Calculated properties

DFT-r2SCAN gives Ti$_2$CF$_2$ MXene an E$_f$ of -2.4 eV per atom.
DFT-r2SCAN gives L12 VRh$_3$ an E$_f$ of -0.4 eV per atom.
DFT-r2SCAN gives RhAlSi (space group P21/m) an E$_f$ of -0.6 eV per atom.
DFT-r2SCAN predicts that Cu$_{15}$Al$_4$Sn (space group P4/mmm) has an E$_f$ of -0.1 eV per atom.
r2SCAN+rVV10 predicts that Sr2CdTeO6 (space group Fm-3m) has an E$_f$ of -2.2 eV per atom.
DFT-r2SCAN predicts that Heusler Rh$_2$MnSn has an E$_f$ of -0.6 eV per atom.
r2SCAN+rVV10 gives Mo$_3$Zn$_2$N (space group P4$_1$32) an E$_f$ of -0.2 eV per atom.
DFT-r2SCAN predicts that Rh$_3$AuZn$_4$ (space group Pmmm) has an E$_f$ of -0.4 eV per atom.
DFT-r2SCAN gives Ag2InGaSe4 (space group I-42m) an E$_f$ of -0.5 eV per atom.
r2SCAN+D4 predicts that CuNb$_4$Te$_2$Se$_6$ (space group C2/m) has an E$_f$ of -0.8 eV per atom.
DFT-PBEsol gives NiAs-type PtSn (space group P63/mmc) an E$_f$ of -0.6 eV per atom. Experimentally, PtSn (P63/mmc) has a formation enthalpy of -117 kJ/mol (give or take 0.022, at 298 K, by direct calorimetry).
DFT-r2SCAN predicts that Mg₂PbN (space group P6₃/mmc) has an E$_f$ of -0.6 eV per atom.
DFT-r2SCAN predicts that MgCrO$_4$ (space group Cmcm) has an E$_f$ of -2.3 eV per atom. Experimentally, MgCrO4 (phase not stated) has a formation enthalpy of -318.3 kcal/mol.
DFT-r2SCAN predicts that Sc4Te4Se (space group C2/m) has an E$_f$ of -1.5 eV per atom.
DFT-r2SCAN gives Zr36CrGe17N18 (space group P-6m2) an E$_f$ of -1.3 eV per atom.
r2SCAN+rVV10 predicts that Ba$_5$Zn$_2$ (space group C2/c) has an E$_f$ of -0.1 eV per atom.
r2SCAN+U gives GdCuW2O8 (space group P-1) an E$_f$ of -2.4 eV per atom.
DFT-r2SCAN predicts that FeCoSb$_4$ (space group P2/m) has an E$_f$ of 0.0 eV per atom.
DFT-r2SCAN predicts that Y$_4$Mg$_3$Zn (space group P4/mmm) has an E$_f$ of -0.2 eV per atom.
DFT-HSE06 gives SrCaGe (space group Pnma) an E$_f$ of -0.7 eV per atom.
DFT-r2SCAN predicts that Lu$_4$Ti$_3$O$_{12}$ (space group P$\bar{1}$) has an E$_f$ of -3.6 eV per atom.
DFT-r2SCAN predicts that Sc₃AgN (space group I4/mcm) has an E$_f$ of -1.0 eV per atom.
PBE0 predicts that Y$_8$Sc$_{23}$TcO$_{48}$ (space group P2) has an E$_f$ of -3.6 eV per atom.
DFT-HSE06 gives MnTaNbO$_6$ (space group P2$_1$2$_1$2) an E$_f$ of -2.7 eV per atom.